When TlCdSbCl6 (P312, #149) is calculated with r2SCAN+rVV10 shifted to the HSE06 gap, the refractive index at 589 nm (E ⊥ c) is 2.08 and the real part of the refractive index for E ∥ c at 589 nm is 2.07.
We ran DFT-r2SCAN on TaCr3Al2C2 (P3m1) and found that its average atomic basin volume of tantalum from Bader analysis is 14.5 Å3, its average atomic basin volume of chromium from Bader analysis is 11.2 Å3, its average atomic basin volume of aluminum from Bader analysis is 14.6 Å3 and its average atomic basin volume of carbon from Bader analysis is 9.9 Å3.
We ran DFT-r2SCAN on Ta12Sn3Sb (Pmmm, #47) and found that its V/N is 18 Å³/atom.
When Gd3Sc2S7 (Cm) is calculated with DFT-r2SCAN, the calculated electronic band gap is 0.0 eV.
When Ba8Ag2Zn (C2/m, #12) is calculated with DFT-r2SCAN, the V/N is 46 Å³/atom.
We ran r2SCAN+U on BaW2O6 (C2/m, #12) and found that its effective electron mass along a* is 2.5 m_e, its electron m* (∥ b) is 10 m_e and its conduction-band effective mass along c is 20 m_e.
We ran r2SCAN+rVV10 on CsKPbSe2 (C2/m, #12) and found that its E_f is -1.0 eV/atom.
When CsInSb (C2/m, #12) is calculated with r2SCAN + spin-orbit coupling, the spin-splitting energy ΔE (VB) is 0.00 meV, the VB spin-splitting coefficient α is 0.00 eV Å, the magnitude of the conduction-band spin splitting is 0.00 meV and the conduction-band spin-splitting coefficient α is 0.00 eV Å.
We ran DFT-r2SCAN on ScMoFe4 (F-43m, #216) and found that its average atomic basin volume of scandium from Bader analysis is 10.0 Å3, its average atomic basin volume of molybdenum from Bader analysis is 18.3 Å3 and its average atomic basin volume of iron from Bader analysis is 13.5 Å3.
We ran DFT-r2SCAN on CaAg2SbS4 (I-4m2, #119) and found that its average atomic basin volume of silver from Bader analysis is 18.8 Å3, its average atomic basin volume of calcium from Bader analysis is 12.5 Å3, its average atomic basin volume of antimony from Bader analysis is 19.0 Å3 and its average atomic basin volume of sulfur from Bader analysis is 24.7 Å3.
When Ba3GeO (Pnma) is measured, the band gap is 0.58 eV (orthorhombic inverse perovskite, ceramic, 300 K, diffuse reflectance). We ran r2SCAN + spin-orbit coupling on Ba3GeO (Pnma) and found that its r2SCAN+SOC band gap is 0.45 eV.
When Y3Se2 (R-3m, #166) is calculated with r2SCAN+rVV10, the average net Bader charge per Y atom is 1.08 e and the average net Bader charge per Se atom is -1.62 e.
When Cu2MnInSe4 (I-42m, #121) is calculated with DFT-r2SCAN, the V/N is 23 Å³/atom.
We ran r2SCAN+U on Mn(PO4)F (P21/c, #14) and found that its electron m* (∥ b) is 1.4 m_e, its electron effective mass along a direction 6° from the reciprocal axis c* is 6.6 m_e and its conduction-band effective mass at 6° from the a axis is 17 m_e.
We ran DFT-r2SCAN on BiScSbO6 (P-31c, #163) and found that its number of electrons in occupied 5s states per Sb atom is 0.7, its centre of gravity of the occupied Sb 5s states with respect to the Fermi energy is -8.27 eV, its number of electrons in occupied 5p states per Sb atom is 1.0, its centre of gravity of the occupied Sb 5p states with respect to the Fermi energy is -5.03 eV, its number of electrons in occupied 2p states per O atom is 5.0 and its centre of gravity of the occupied O 2p states with respect to the Fermi energy is -2.89 eV.
When Y3ScRu8 (R3m, #160) is calculated with DFT-r2SCAN, the magnetic moment is 0.1 μB per atom.